Simulation summary

AlN [P-6m2] by MACE-MPA-0 (machine-learned potential) → relative energy vs. the sphalerite-type polymorph 740.0 meV/atom
PbSnCl6 [R3] by PET-OMat-S+D3(BJ) (machine-learned potential) → frequency of the lowest Γ-point optical mode (negative values denote imaginary frequencies) 40.53 cm^-1
trigonal Te [P3221], at 1 GPa by PBE+D3(BJ) (remark: without LO-TO splitting) → highest optical phonon frequency at Γ 128 cm^-1; vs measured: Te (P3221) at ambient pressure: highest zone-centre phonon 141 cm⁻¹ (Raman at room temperature)
wadsleyite (Mg2SiO4) [Imma], +1% uniaxial strain along [001] by GGA-PBEsol → me* 0.39 mₑ
Ni2Al5 [I4/mmm], -1.2% uniaxial strain along [110] by GGA-PBE → D(E) averaged from about 0.2 eV below to about 0.2 eV above EF 0.341 states/eV per atom, uniaxial stress (tension positive) -1.548 GPa
YLuO3 [P3m1], +3.6% biaxial strain in the (0001) plane by GGA-PBE (remark: doubtful) → average distance from each atom to its closest neighbor 2.275 Å, smallest first-neighbour distance of oxygen 2.174 Å
Cs2HfF6 [Fm-3m], at 5 GPa by GGA-PBEsol → harmonic mean of the directional hole effective masses 3.270 mₑ
cubic SrTiO3 [Pm-3m] by GGA-PBE → arithmetic mean of the Voigt and Reuss shear moduli 110.0 GPa, Young's modulus (Voigt–Reuss–Hill average) 271.1 GPa, elastic stiffness coefficient c11 311.6 GPa, elastic stiffness coefficient c12 97.69 GPa, elastic stiffness coefficient c44 112.0 GPa; vs measured: shear modulus 116.78 GPa (perovskite, 298 K, Hill average of single-crystal elastic constants, ultrasonic pulse), Young's modulus 267 GPa, C11 311.6 GPa (cubic perovskite, single crystal, 295 K, resonant ultrasound spectroscopy), C12 105 GPa (cubic), C44 124 GPa (single crystal)
Bi2RuAlO6 [P4/mmm] by revTPSS (remark: doubtful) → D(E) averaged from about 0.2 eV below to about 0.2 eV above EF 0.265 states/eV per atom
Ti2WMoSi4 [Pmm2], +3% biaxial strain in the (001) plane by r²SCAN → computed bandgap 0.00 eV
AlB7As8 [Fmm2] by r2SCAN+rVV10 → computed bandgap 0.65 eV
K3RbF4 [Cmmm] by PET-MAD-S 1.6 (machine-learned potential) → arithmetic mean of the Voigt and Reuss shear moduli 18.98 GPa, Young's modulus (Voigt–Reuss–Hill average) 48.11 GPa
MoReSe4, free-standing 2D crystal, +1% biaxial strain in its plane by WC → computed bandgap 0.00 eV
AlB3N3P [Pmm2], at 4.5 GPa by LDA → me* 0.34 mₑ
KLaTi2O6 [P4/mmm] by TPSS (remark: doubtful) → me* 0.61 mₑ
InN [F-43m] by PW91 → arithmetic mean of the Voigt and Reuss shear moduli 52.94 GPa, Young's modulus (Voigt–Reuss–Hill average) 139.1 GPa, elastic stiffness coefficient c11 162.6 GPa, elastic stiffness coefficient c12 104.9 GPa, elastic stiffness coefficient c44 79.41 GPa, ν (Hill average) 0.313
ordered Si0.5Ge0.5 [P6_3/mmc], +2.4% uniaxial strain along [11-20] by PET-OMat-S (machine-learned potential) → average volume per atom 22.2 Å³/atom
Ti3CN2 [C2/m] by GFN1-xTB (tight binding) (remark: without LO-TO splitting) → highest optical phonon frequency at Γ 558 cm^-1
MgZn3O4 [P3m1], -3% uniaxial strain along [0001], other dimensions held by GW (G0W0 from PBE) → computed Eg^dir 2.688 eV; vs measured: MgZn3O4 (alloy, P63mc): band gap 3.83 eV (film, optical absorption)
NbVN2 [Pmma] by GGA-PBEsol → D(E) averaged from about 0.4 eV below to about 0.4 eV above EF 0.349 states/eV per atom
TiS2 [P-3m1], +3% biaxial strain in the (0001) plane by optB88-vdW (remark: doubtful) → D(E) averaged from about 0.2 eV below to about 0.2 eV above EF 0.119 states/eV per atom
SnTe, free-standing 2D crystal, +0.75% uniaxial strain in its plane, at right angles to a shortest lattice vector by GGA-PBEsol (remark: doubtful: the k-points may have missed a band edge, or a crossing of bands) → electron affinity χ 3.46 eV
ordered Zr0.5Ti0.5O2 [I-4m2], +1% biaxial strain in the (001) plane by GGA-PBEsol → energy difference ΔE with respect to the unstrained lattice 1.986 meV/atom, average in-plane normal stress (+ tensile, − compressive) 2.631 GPa
ordered Hf0.5Ti0.5N [C2], -1.2% biaxial strain in the (001) plane by r²SCAN → D(E) averaged from about 0.4 eV below to about 0.4 eV above EF 0.372 states/eV per atom